{"compound": "Cl3F", "space_group": "Cmc21", "system": "at 4 GPa", "method": "HSE06+D3", "calculated band-gap energy [eV]": 3.9}
{"compound": "LiH (lithium hydride)", "space_group": "R3m, #160", "system": "-4.5% equibiaxial strain in (0001), other strain components zero", "method": "PBEsol", "remark": "without LO-TO splitting", "top zone-centre optical mode [cm⁻¹]": 1183, "experiment": "unstrained LiH (Fm-3m): highest zone-centre phonon = 592 cm⁻¹ (zone-centre TO phonon)"}
{"compound": "CsCl-type RuSi", "space_group": "Pm-3m", "system": "+3.38% shear strain between [110] and [001]", "method": "PET-OMAD-S (machine-learned potential)", "remark": "without LO-TO splitting", "top zone-centre optical mode [cm⁻¹]": 282}
{"compound": "MgCuSe2", "space_group": "Cm", "method": "vdW-DF3-opt1", "remark": "doubtful: it includes the strain energy of another functional's geometry", "heat of formation [eV per atom]": -0.6}
{"compound": "In₂Ag₂SSe₃", "space_group": "C2, #5", "method": "PBEsol", "G_VRH [GPa]": 14.69, "polycrystalline Young's modulus (Hill) [GPa]": 40.34, "VRH Poisson's ratio": 0.373, "polycrystalline P-wave velocity [km/s]": 3.591, "vt (polycrystal) [km/s]": 1.615, "θD^el [K]": 182.3}
{"compound": "SiRu₂O₆", "space_group": "P3̄1m, #162", "method": "SCAN", "remark": "doubtful: the run may have ended in a false, metastable or unconverged electronic or spin state", "density of states N(E) averaged over approximately EF ± 0.2 eV [states/eV per atom]": 0.759, "maximum spin magnetic moment on a single atom [Bohr magnetons]": 0.000}
{"compound": "TiAlSi (titanium aluminum silicide)", "space_group": "Cmcm, #63", "system": "same cell size and shape as TiGaSi", "method": "PBEsol", "electron-phonon coupling strength λ": 0.368, "electronic mean free path ℓ at 300 K [nm]": 7.221}
{"compound": "intermetallic Mg₂CuAu₄", "space_group": "I4/mmm, #139", "method": "PBEsol", "G_VRH [GPa]": 35.55, "polycrystalline Young's modulus (Hill) [GPa]": 96.50, "elastic stiffness coefficient c11 [GPa]": 176.2, "elastic stiffness coefficient c12 [GPa]": 91.31, "elastic stiffness coefficient c13 [GPa]": 91.75, "elastic stiffness coefficient c33 [GPa]": 126.5}
{"compound": "intermetallic CaEu₃Sn₈", "space_group": "P3̄m1, #164", "method": "HISS", "remark": "doubtful: it relaxed to a cell whose proportions differ from the given one's by over 8%", "calculated band-gap energy [eV]": 0.0}
{"compound": "CaFeMnGe₂ (calcium iron manganese germanide)", "space_group": "I4̄m2, #119", "method": "LDA", "density of states N(E) averaged over approximately EF ± 0.2 eV [states/eV per atom]": 0.687, "spin polarisation of the electronic states near the Fermi level [%]": -35.61, "maximum spin magnetic moment on a single atom [Bohr magnetons]": 1.970}
{"compound": "LuRu2RhB2", "space_group": "Cmmm", "method": "revTPSS", "remark": "doubtful: it includes the strain energy of another functional's geometry", "heat of formation [eV per atom]": -0.6}
{"compound": "rock-salt PbSe", "system": "uniaxial [111] strain of -3.6%, laterally clamped", "method": "PET-OMAD-S (machine-learned potential)", "lowest q = 0 optical phonon frequency ν_opt (minus sign if imaginary) [cm⁻¹]": 63.55}
{"compound": "Mg2CdHg4Se7", "space_group": "R3m", "method": "r2SCAN", "lowest q = 0 optical phonon frequency ν_opt (minus sign if imaginary) [cm⁻¹]": 14.87}
{"compound": "GaS", "space_group": "R3m", "system": "-1.5% biaxial strain in the (0001) plane", "method": "LDA", "atomic volume [Å3/atom]": 20, "experiment": "unstrained GaS (P63/mmc): volume = 21.57 Å³/atom (diffraction)"}
{"compound": "AgCaAsO₄", "space_group": "Cmcm, #63", "method": "PBEsol", "remark": "without LO-TO splitting", "top zone-centre optical mode [cm⁻¹]": 820}
{"compound": "intermetallic TiAg₅", "space_group": "P4/mmm, #123", "method": "HSE06", "remark": "doubtful: a missing or small moment may come from starting with too little spin, or none", "density of states N(E) averaged over approximately EF ± 0.2 eV [states/eV per atom]": 0.515}
{"compound": "intermetallic Fe₂Co₃Pt", "space_group": "P4mm, #99", "method": "r2SCAN", "atomic volume [Å3/atom]": 12}
{"compound": "SrThBr₆ (strontium thorium bromide)", "space_group": "R3̄, #148", "system": "(0001) biaxial strain, ε = -1%", "method": "r2SCAN", "remark": "without LO-TO splitting", "top zone-centre optical mode [cm⁻¹]": 187}
{"compound": "Ga₃Cs₃Sb₂AsH₃", "space_group": "R3, #146", "method": "HSE06", "maximum zone-centre phonon frequency ω_max of the modelled cell [cm⁻¹]": 1623, "energy of mixing ΔE_mix (reference states: CsGaSbH and CsGaAsH, both in space group P3m1) [meV/atom]": 0.784}
{"compound": "CsPbBiCl6", "space_group": "P312", "method": "PBEsol", "elastic stiffness coefficient c33 [GPa]": 9.76, "elastic stiffness coefficient c44 [GPa]": 5.02, "VRH Poisson's ratio": 0.363, "polycrystalline P-wave velocity [km/s]": 2.062, "vt (polycrystal) [km/s]": 0.955, "θD^el [K]": 95.08}
{"compound": "In₂STeSe", "space_group": "Cc, #9", "method": "r2SCAN-L", "energy of mixing ΔE_mix (reference states: In₂STe₂ and In₂SSe₂, both in space group Imm2) [meV/atom]": 4.120}
{"compound": "CdMg₅S₂Se₄", "space_group": "P1, #1", "method": "r2SCAN", "directionally averaged hole effective mass (harmonic mean) [m_0]": 0.584}
{"compound": "intermetallic Li₃CeBi₂", "space_group": "P3̄m1, #164", "method": "r2SCAN", "lowest q = 0 optical phonon frequency ν_opt (minus sign if imaginary) [cm⁻¹]": 64.11}
{"compound": "GdTeCl", "space_group": "P4/nmm, #129", "method": "HSE06", "remark": "without LO-TO splitting", "top zone-centre optical mode [cm⁻¹]": 261}